DFT results

PET-MAD-S 1.6 (machine-learned potential) gives Mg3Cd3S3TeSe2 in P31m a Voigt–Reuss–Hill shear modulus of 17.40 GPa, a Hill-averaged Young's modulus of 46.83 GPa, a maximum zone-centre phonon frequency ω_max of the modelled cell of 335.1 cm⁻¹ and an energy relative to the composition-weighted average of MgCdSTe and MgCdSSe in their P3m1 forms of -0.938 meV/atom. DFT-LDA predicts that a neutral Ba vacancy in cubic BaTiO3 in Pm-3m (40-atom cell) has a theoretical width of the largest electronic gap close to EF of 1.901 eV and a theoretical E_gap (HOMO-LUMO) of 0.000 eV. When undoped BaTiO3 (Pm-3m) is measured, the band gap is 3.41 eV (thermal gap from high-temperature equilibrium conductivity (above 600 C), conductivity minimum vs PO2). PET-OMat-S+D3(BJ) (machine-learned potential) gives HfZr2S4Se2 in Cm an E_f of -1.57 eV per atom. GGA-PBEsol predicts that zeta-diiron nitride(001) (4.7-Å-thick slab) has a net magnetization of 1.19 μB/atom. r2SCAN+rVV10 gives ordered W0.5Mo0.5N(11-20) in P3m1 (7.3-Å-thick slab) a surface energy of 1.69 J m⁻². GGA-PBE gives ordered Sn0.5Ge0.5O2(010) in P2_1/c (7.5-Å-thick slab) a mean nearest-neighbour distance of 1.889 angstrom, a slab thickness d between the centres of the outermost atoms of 6.781 angstrom and a shortest nearest-neighbor distance of 1.771 angstrom. DFT-LDA predicts that Na2LiN3O6 in Imm2 (remark: doubtful: it includes the strain energy of another functional's geometry) has an energy relative to the composition-weighted average of NaNO2 and LiNO2 in their Imm2 forms of 11.84 meV/atom. PET-OMat-S (machine-learned potential) gives a neutral S-on-Se antisite (site 2 of 2) in Cd5SSe4 in Imm2 (30-atom cell, from the pure elements) a defect formation energy of -0.02 eV. MACE-MPA-0 (machine-learned potential) predicts that CoCuAl2 in Pmn21 has an E_f of -0.34 eV per atom. HSE gives rutile HfO2 in P42/mnm a theoretical smallest direct gap of 5.580 eV. When HfO2 (monoclinic, P21/c) is measured, the smallest direct gap is 5.61 eV (powder, 300 K, diffuse reflectance). HSE predicts that ordered TiAl0.5Ga0.5O3 in R3 has a net magnetization of 0.20 μB/atom. GGA-PBE predicts that K2La2Zr3SnO12 in I4mm has an E_f of -2.91 eV per atom.